First-principles data

## HgTeCl (P-1, No. 2), two-dimensional (2D) nanosheet, 4-layer slab
mBEEF results
computed band gap: 0.9 eV

## Mn2WSi (P4/mmm, No. 123), Ga_Si, 1 in every 8 substituted
SCAN+rVV10 results
remark: doubtful: it includes the strain energy of another functional's geometry
substitution energy: 1.0 eV

## Rh4Ir5 (I4/mmm, No. 139), (100)-oriented surface, 16.1 Å thick layer
r²SCAN+SOC results
average DOS within approximately ±0.2 eV of the Fermi level: 1.130 states/eV per atom

## MoCrSm2O8 (I-4m2, No. 119)
HSE06 results
remark: doubtful: it includes the strain energy of another functional's geometry
energy of mixing ΔE_mix (reference states: SmCrO4 and SmMoO4, both in space group I41/amd): 15.82 meV per atom

## Fe15Si (Pm-3m), neutral Fe vacancy (site 4 of 4), 32-atom cell
PBEsol+DMFT results
largest long-lived d-shell local moment in the paramagnetic state: 2.205 Bohr magnetons
largest instantaneous d-shell moment m_inst: 2.568 Bohr magnetons

## NiTi2 (Fd-3m, No. 227), In_Ti (6-fold site), 1 in every 16 substituted
PBEsol results
average DOS within approximately ±0.4 eV of the Fermi level: 1.387 states/eV per atom

## SnGeO4 (C2/m), (001) surface, 14.8 Å film
HSE12 results
EA: 5.2 eV

## Y5C (R-3m, No. 166)
r2SCAN results
unit-cell parameter a: 3.600 angstrom
unit-cell edge length c: 45.45 angstrom

## orthorhombic Cu2GeSe3, P_Cu, 1 in every 10 substituted
r2SCAN results
average DOS within approximately ±0.4 eV of the Fermi level: 0.143 states/eV per atom

## SnCu2MgSe4 (Pmn21, No. 31), Cd_Cu, 1 in every 8 substituted
HSE06 results
computed gap between the highest occupied and lowest unoccupied levels: 0.000 eV

## NiY2BaO5 (Immm, No. 71)
r2SCAN results
remark: not the ground state
computed band gap: 1.6 eV
measured: band gap = 2.3 eV (photoemission and inverse photoemission)

## MoTaS4 (P-6m2, No. 187), As_S (next to 3 Mo), 1 in every 16 substituted
r²SCAN+D3(BJ) results
unit-cell parameter a: 3.266 angstrom
unit-cell edge length c: 12.16 angstrom
average bond length at the dopant site (3 nearest neighbors): 2.533 angstrom
ΔV/V (per-atom volumes): 0.341 %

## ReMo2NbS8 (Imm2, No. 44), neutral Nb_i, 24 atoms per supercell
MS0 results
computed gap between the highest occupied and lowest unoccupied levels: 0.000 eV

## RhZrHf4 (P4/mmm, No. 123), (110)-oriented surface, 4.5 Å thick layer
r2SCAN results
vacuum work function: 3.9 eV

## AgAu6Mg (P-6m2, No. 187)
HSE06 results
average DOS within approximately ±0.4 eV of the Fermi level: 0.254 states/eV per atom

## InAlZn2La2 (Cm, No. 8)
PBEsol results
average volume per atom: 23 A^3/atom

## ferroelectric NbLiO3 (R3c, No. 161), K_Nb, 12.5% K substitution
HSE06 results
remark: doubtful
computed maximum bandgap in the neighbourhood of the Fermi energy: 1.827 eV
measured: undoped NbLiO3 (trigonal, R3c): band gap = 4.2 eV (single crystal)

## InYSe3 (R3c, No. 161)
PBEsol results
Debye temperature from elastic constants: 188.0 K

## TiMo2 (Fd-3m), Mn substituting for Mo, 1 in 16
MACE-MPA-0 (machine-learned potential) results
substitution energy: -0.4 eV

## AlGaNP (Cm, No. 8), neutral v_Ga (next to 2 N), pure-element reservoirs, 36-atom supercell
PBEsol results
defect formation enthalpy ΔHf: 2.9 eV

## Y6Al2N (Fm-3m), neutral N vacancy, 36-atom cell
PBEsol results
average DOS within approximately ±0.4 eV of the Fermi level: 0.860 states/eV per atom

## ZnAgY4 (P4/mmm, No. 123), (110)-oriented surface, 10.0 Å thick layer
r²SCAN+D3(BJ)-ATM results
average DOS within approximately ±0.2 eV of the Fermi level: 1.223 states/eV per atom

## Al2GaPSb2 (P3m1, No. 156), Zn_Al (next to 4 Sb), 1 in every 18 substituted
SevenNet-0+D3(BJ) (machine-learned potential) results
substitution energy: 0.1 eV

## hexagonal GaP, (11-20)-oriented surface, 7.7 Å thick layer
rVV10 results
EA: 4.0 eV
measured: GaP (cubic, F-43m): electron affinity = 4 eV

## Ru2PuSi2 (I4/mmm, No. 139), (100)-oriented surface, 8.2 Å thick layer
PBEsol results
average distance from each atom to its closest neighbor: 2.486 angstrom
separation of the film's two opposite outermost atomic planes: 6.187 angstrom
minimum interatomic distance: 2.327 angstrom

## Lu2NbVO8 (C2)
r2SCAN results
remark: doubtful
conduction-band effective mass: 2.94 m₀

## SnTa4C2As (P-6m2, No. 187), Hf_Ta (site 1 of 2), 1 in every 16 substituted
PBEsol results
average DOS within approximately ±0.4 eV of the Fermi level: 0.398 states/eV per atom

## Cu3AsS4 (I-42m, No. 121), Ni_Cu (site 1 of 2), 1 in every 15 substituted
r2SCAN results
average DOS within approximately ±0.4 eV of the Fermi level: 0.286 states/eV per atom

## In3RhMg12 (P4/mmm, No. 123), Ga_In (site 2 of 2), 1 in every 6 substituted
r2SCAN results
average DOS within approximately ±0.4 eV of the Fermi level: 0.406 states/eV per atom

## Zn3MgS2Se2 (R3m, No. 160)
LDA results
computed maximum bandgap in the neighbourhood of the Fermi energy: 1.297 eV
computed gap between the highest occupied and lowest unoccupied levels: 1.297 eV

## CdGe2O5 (P-1, No. 2), Bi_Cd, 1 in every 4 substituted
r²SCAN+rVV10 results
remark: doubtful: it includes the strain energy of another functional's geometry
substitution energy: 2.1 eV

## ordered La4As2.5P0.5 (I-4, No. 82), neutral v_As (site 2 of 2), pure-element reservoirs, 28-atom supercell
r2SCAN results
defect formation enthalpy ΔHf: 4.3 eV